SevenNet-l3i5 (machine-learned potential) gives YScAg2Ge2 (P3m1) (remark: without LO-TO splitting) a highest Γ-point phonon frequency of 188 1/cm.
r2SCAN meta-GGA gives MgRu4Zr (F-43m) (constrained to the MgZrCo4 lattice) (remark: without LO-TO splitting) a highest Γ-point phonon frequency of 445 1/cm.
HSE06 hybrid DFT predicts that BeMg3S4 (I-42m) has a mean atomic volume of 20 Å3/atom.
PET-OMat-S (machine-learned potential) predicts that Cd2Hg2MgSe5 (I-4m2) has a softest optical mode frequency at q = 0 (negative if unstable) of 21.76 1/cm.
GW (G₀W₀@PBEsol) gives Ruddlesden-Popper barium orthostannate (I4/mmm) a theoretical smallest direct gap of 4.671 eV.
r2SCAN+D3(BJ) gives B2Cl3I3 (P-6) (at 1.5 GPa) a softest optical mode frequency at q = 0 (negative if unstable) of 42.67 1/cm.
rVV10 predicts that NbTiZn6Zr4 (I4/mmm) (remark: doubtful: it includes the strain energy of another functional's geometry) has a formation energy from the elements of -0.2 eV per atom.
EAM (force field) gives TiAu4 (I4/m) (+2.4% biaxial strain in the (110) plane, other dimensions held) a softest optical mode frequency at q = 0 (negative if unstable) of 60.88 1/cm.
DFT (PBEsol) gives strontium orthogermanate (Ama2) a softest optical mode frequency at q = 0 (negative if unstable) of 66.91 1/cm, an average high-frequency dielectric constant of 3.456 and a long-wavelength refractive index n∞ averaged over polarisation directions of 1.859.
SOGGA11 predicts that Br4I2K2Te (I4/m) has a directionally averaged hole effective mass (harmonic mean) of 2.485 mₑ, a G_VRH of 3.41 GPa, a VRH Young's modulus of 9.03 GPa, an elastic constant C11 of 11.86 GPa and an elastic constant C12 of 4.67 GPa.
In the lab, Se (P3121) shows a smallest direct gap of 1.95 eV (at an unstated temperature). rev-vdW-DF2 gives trigonal Se (P3121) a theoretical smallest direct gap of 0.574 eV.
MACE-MPA-0 (machine-learned potential) predicts that C4Si3W (Amm2) ((001) biaxial strain, ε = -1.5%) (remark: without LO-TO splitting) has a highest Γ-point phonon frequency of 726 1/cm.
DFT-LDA gives Pd4Al3In5 (P-43m) a formation energy from the elements of -0.5 eV per atom.
PET-MAD-S 1.6 (machine-learned potential) gives As2GeMg2P2Sn (C2) a transverse elastic wave velocity in the polycrystal of 2.690 km/s and an elastic Debye temperature θD of 306.1 K.
r2SCAN meta-GGA gives AgCo2Zr2 (C2/m) an average DOS within approximately ±0.4 eV of the Fermi level of 0.629 states/eV per atom and a spin polarization P close to the Fermi level of 0.72 %.
r2SCAN meta-GGA predicts that AuO2Sc (R-3m) has a formation energy from the elements of -2.5 eV per atom.
r2SCAN+D3(BJ)-ATM predicts that In6N8SiZn (P-42m) has a formation energy from the elements of -0.3 eV per atom.
As measured, unstrained SnSe2 (CdI2 type, P-3m1) has a smallest direct gap of 1.62 eV (single crystal, 300 K, forbidden direct transitions, optical absorption edge). DFT-LDA predicts that 1T-tin(IV) selenide (P-3m1) (ε_[1-100] = +0.75%, uniaxial) has a theoretical smallest direct gap of 0.850 eV.
HSE06 hybrid DFT gives Ag2Ga2S3Te (C2) a theoretical bandgap of 1.9 eV.
r2SCAN meta-GGA predicts that AlBIn2N4 (Amm2) (remark: without LO-TO splitting) has a highest Γ-point phonon frequency of 785 1/cm.
HSE06+D3(BJ) gives ZrPt2S6 (C2/m) a theoretical smallest direct gap of 1.781 eV.
rev-vdW-DF2 predicts that AsPRu4Si2Sr2 (Amm2) has a mean atomic volume of 18 Å3/atom.
MACE-MPA-0 (machine-learned potential) predicts that As2Cd2Mg (P-3m1) has a softest optical mode frequency at q = 0 (negative if unstable) of 55.13 1/cm.
DFT (PBEsol) gives Cu4S6SiSn (Cm) a softest optical mode frequency at q = 0 (negative if unstable) of 59.63 1/cm.